First-principles data

1. HfSi3C2Ge2 (P3m1), at 16 GPa: PBE volume 13.6 Å³/atom
2. Hf2GeSiO8 (I-4m2): PBE volume 11.6 Å³/atom
3. Sr3Ti2PbO9 (P4/mmm): PBE volume 13.4 Å³/atom
4. rhombohedral GaAlO3 (R32, rhombohedral): PBEsol volume 9.1 Å³/atom
5. rhombohedral YIn2GaO6 (R3, rhombohedral), +2% strain applied along the [1-100] axis: PET-OMat-S+D3(BJ) (machine-learned potential) volume 12.5 Å³/atom
6. monoclinic Sn2GeP4 (P21/m, monoclinic): r2SCAN volume 27.4 Å³/atom
7. Ba3ZrTi2O9 (Amm2), -3% uniaxial strain along [100]: PBE volume 14.0 Å³/atom
8. tetragonal SrCdBiF (P4/nmm, tetragonal): LDA volume 22.4 Å³/atom
9. orthorhombic PbSrHf2O6 (Pmm2, orthorhombic): MACE-MPA-0 (machine-learned potential) volume 14.4 Å³/atom
10. rhombohedral Al4BiAs2Sb (R3m, rhombohedral): LDA volume 25.8 Å³/atom
11. K2ClBr (P4/mmm): RPBE volume 38.4 Å³/atom
12. trigonal VReSTe3 (P3m1, trigonal), at 1 gigapascals: PBE+D3(BJ) volume 20.6 Å³/atom
13. Ir2GeSi (Pmn21): SevenNet-l3i5 (machine-learned potential) volume 15.0 Å³/atom
14. AuC6 (P6/mmm): optB88-vdW (remark: doubtful: it relaxed to a cell whose proportions differ from the given one's by over 8%) volume 13.6 Å³/atom
15. rhombohedral ZnTiCS (R3m, rhombohedral): r2SCAN volume 16.5 Å³/atom
16. SnSiO4 (Cmmm): r2SCAN+D3(BJ) volume 9.8 Å³/atom
17. cubic AlF3 (Pm-3m, cubic), -1% biaxial strain parallel to (001): LDA volume 11.2 Å³/atom; vs expt.: unstrained AlF3 (R-3c): volume = 10.90 Å³/atom (diffraction)
18. orthorhombic MnCo7 (Cmm2, orthorhombic): PBE volume 11.1 Å³/atom
19. trigonal InGaSe2 (P-3m1, trigonal), -1.2% biaxial strain parallel to (0001): PBE+D3(BJ) volume 26.5 Å³/atom
20. trigonal GaAlN2 (P3m1, trigonal), +2.4% biaxial strain parallel to (0001): PET-OMat-S (machine-learned potential) volume 11.6 Å³/atom
21. trigonal Zn8S5Se3 (P3m1, trigonal), -2% biaxial strain parallel to (0001): PBEsol volume 19.8 Å³/atom
22. monoclinic HfNbGe2Si2 (C2, monoclinic), -0.5% strain applied along the [010] axis: PET-OMat-S (machine-learned potential) volume 16.2 Å³/atom
23. hexagonal LaY (P-6m2, hexagonal), +3.6% biaxial strain parallel to (0001): SCAN volume 37.0 Å³/atom
24. NbVN2 (Pmm2): r2SCAN volume 9.7 Å³/atom